r²SCAN+rVV10 run on elpasolite Cs2LiYCl6 in Fm-3m finished: static k value = 8.3
r²SCAN+rVV10 run on MoPb12S2 in R3m finished: ρ_calc = 10.62 g/cm3, decomposition energy (negative if stable) = 46 meV atom⁻¹, E_coh per atom = 3.45 eV/atom, total density of states (TDOS) at EF = 0.53 per eV per atom
r2SCAN run on rubidium diuranate in C2/m, monoclinic finished: average volume per atom = 18.7 Å^3/atom; vs expt.: Rb2U2O7 (P21/c): volume = 17.53 Å³/atom (diffraction)
PBEsol run on LaRh2Si2 in I4/mmm finished: calculated energy gap = 0.00 eV
r²SCAN, harmonic run on BiO6RbSr3 in R-3c, rhombohedral, element: Sr finished: RMS displacement of Sr along one axis at 298 K (r2SCAN) = 0.103 Å
r2SCAN run on CsNaAc2O4 in R3m finished: ρ_calc = 6.62 g/cm3, decomposition energy (negative if stable) = 42 meV atom⁻¹, E_coh per atom = 5.25 eV/atom
r2SCAN run on NbPdRbS3 in Cmcm, orthorhombic finished: ρ_calc = 4.82 g/cm3, E_coh per atom = 4.38 eV/atom, total density of states (TDOS) at EF = 0.282 per eV per atom
r2SCAN run on F6Hg2Zr in R3, rhombohedral finished: calculated direct gap Eg^dir = 2.66 eV
HSE06 run on LiO6Sr2Tc in I4/m, tetragonal finished: calculated energy gap = 2.27 eV
r²SCAN+rVV10 run on Zn(IO3)(OH) in Cc finished: ρ_calc = 4.44 g/cm3, decomposition energy (negative if stable) = 56 meV atom⁻¹, E_coh per atom = 3.26 eV/atom
r2SCAN run on InNbO6Ti in P42nm, tetragonal finished: ρ_calc = 5.58 g/cm3, decomposition energy (negative if stable) = 51 meV atom⁻¹, E_coh per atom = 6.13 eV/atom
r2SCAN run on LaAgSn2O6 in Pmn21 finished: bulk modulus K = 172 GPa